| compound | symmetry | case | experiment | method | volume [Å³ per atom] |
|---|---|---|---|---|---|
| Lu2TeH4 | R-3m | - | - | MACE-MPA-0 (machine-learned potential) | 13 |
| V2Pt3Zn | P4/mmm | - | - | PET-OMAD-S (machine-learned potential) | 14 |
| ordered In0.5Al0.5Se | R3m | - | - | PET-OMAD-S (machine-learned potential) | 23 |
| Zn2Hg4Se5Te | P3m1 | +3% biaxial strain in the (10-10) plane | - | r²SCAN+SOC | 29 |
| CSi3 | Cmcm | - | - | GFN1-xTB (tight binding) | 16 |
| CuSiAsTe | R3m | - | - | r2SCAN | 23 |
| PtAg3 | Pm-3m | - | - | SCAN | 16 |
| α-Pt2Si | - | -1% uniaxial strain along [001] | unstrained Pt2Si (I4/mmm): volume = 15.49 Å³/atom (diffraction) | HSE06 | 15 |